Compound & Symmetry & Case & lab value & Functional & Remark & Theoretical bandgap energy [eV] \\
\hline
Mo1 Se8 W3 & Pmm2, #25 & - & - & HSEsol & - & 1.28 \\
In2PAs & P-4m2 & -1.2% biaxial strain in the (001) plane & - & PBEsol & doubtful: the gap is so narrow that the bands may be crossed or inverted & 0.07 \\
Al2 Ga3 In1 N6 & Cm, #8 & biaxially strained by -0.75% in the (001) plane & - & HSE06@PBE & - & 2.82 \\
Al3 Ga1 N4 & Pm, #6 & ε_[100] = +3.6%, uniaxial & Al3 Ga1 N4 (alloy, P63mc): band gap = 5.2 eV (film, doped, 295 K, photoluminescence) & PBEsol & - & 3.19 \\
O8 Si1 Sn3 & R$\bar{3}$, #148 & - & - & PBE0 & - & 3.71 \\
Mo1 Rh3 & Pm$\bar{3}$m, #221 & - & - & r2SCAN & - & 0.00 \\
Ti2CO2 & I-4m2 & at 3 GPa & - & HSE06 & - & 1.74 \\
Al2 B1 N4 Sc1 & P3m1, #156 & - & - & PBEsol0 & - & 3.87 \\